Computed values

[hybrid DFT (HSE06)] monoclinic gallium(III) selenide: volume = 25.5 Å³ per atom [experiment: volume 24.56 Å³/atom (diffraction)]
[Boltzmann equation in PBEsol] Dy2TeS2 (Immm), temperature: 300: mean lattice thermal conductivity at 300 K by the Boltzmann equation in PBEsol = 2.28 W/(m K), lattice thermal conductivity in its worst direction at 300 K by the Boltzmann equation in PBEsol = 1.33 W/(m K), ratio of the best direction's lattice thermal conductivity to the worst's at 300 K by the Boltzmann equation in PBEsol = 2.34, mean width of the phonons, as a share of their frequency, at 300 K by the Boltzmann equation in PBEsol = 7.90 %, share of the lattice thermal conductivity that is tunnelling between modes at 300 K by the Boltzmann equation in PBEsol = 4.23 %
[HSE06 with spin-orbit coupling] orthorhombic BaAg₂SnS₄ (I222): excess of the least direct gap over the band gap by HSE06 with spin-orbit coupling = 0.55 eV, narrowing of HSE06's band gap by spin-orbit coupling = 0.00 eV
[DFT (r2SCAN)] cubic ZnMn₂Te₄ (Fd3̄m): shear modulus = 16 GPa, Young's modulus = 43 GPa
[DFT (r2SCAN)] hexagonal LiTl₃Mo₂O₈ (P6₃mc), (213̄0) facet (remark: perhaps lowered by a distortion): surface energy = 0.27 J/m²
[r²SCAN+rVV10] tetragonal ZrGe₂O₆ (P4₂/mnm): shear modulus = 121 GPa, Young's modulus = 311 GPa
[DFT (r2SCAN)] orthorhombic YCoGa₃Ge (Cmcm), (010) facet, spin polarization neglected: work function = 4.18 eV
[r²SCAN, Reuss's bound at 300 K] Ni2ZnSi2 (P-3m1): Reuss bulk modulus at 300 K by r2SCAN = 157.7 GPa
[DFT (r2SCAN)] rhombohedral Zn₃Ga₂O₆ (R3m): formation energy = -1.80 eV per atom
[HSE06 with spin-orbit coupling, on the junction's k-mesh] monoclinic K₂Mg₃S₄ (P2/c): calculated band gap of the junction's crystal, with spin-orbit coupling = 4.14 eV
[anisotropic Eliashberg theory in r²SCAN] monoclinic HgIn₄Te₃ (P2/c): superconducting temperature by anisotropic Eliashberg theory in r2SCAN = 2.2 K
[DFT (r2SCAN)] orthorhombic Er₂PtAu (Pmc2₁), (011) facet: surface energy = 1.28 J/m²
[phonons alone in r²SCAN, at 300 K] fcc rhodium: mean free path of electrons at 300 K in r2SCAN = 7.7 nm
[DFT (r2SCAN)] PrCrB4 (Pbam): bulk modulus = 187 GPa
[r²SCAN+rVV10] Bi3Se2S (P-3m1), (0001) surface: work function = 5.13 eV
[DFT (r2SCAN)] CuIn2Se3I (Cm): density = 5.36 g/cm³, energy above competing phases = 25 meV/atom, cohesive energy = 3.09 eV/atom
[DFT (r2SCAN)] tetragonal Cu₃GeSe₄ (I4̄2m): volume = 21.1 Å³ per atom
[DFT (r2SCAN)] orthorhombic BiInTe (Pnma), (001) facet: surface energy = 0.27 J/m²
[r²SCAN+rVV10] Ca2LaZn (I4/mmm): volume = 33.4 Å³ per atom
[r²SCAN+DMFT on the frontier bands at 600 K, paramagnetic] rhombohedral nickel subsulfide, bands: r2scan, kelvin: 600: paramagnet's gap by DMFT on the frontier bands = 0.0 eV, mass enhancement by DMFT on the frontier bands = 1.3 [experiment: Ni3S2 (R32): band gap 0 eV (a metal, no gap)]
[DFT (r2SCAN)] orthorhombic Rb₂CuTaSe₄ (Fddd): net magnetic moment = 0.00 μB per atom
[DFT (r2SCAN)] rock-salt zirconium carbide: phonon-limited resistivity at 300 K along the best direction in r2SCAN = 18.22 μΩ cm
[PBEsol+U] orthorhombic CaNb₃O₆ (Immm) (remark: relaxed again into space group Imm2): electronic permittivity = 11.46, lowest optical vibration = 116 cm⁻¹
[r²SCAN+rVV10] tetragonal La₂CdSi₂ (P4/mbm): volume = 25.0 Å³ per atom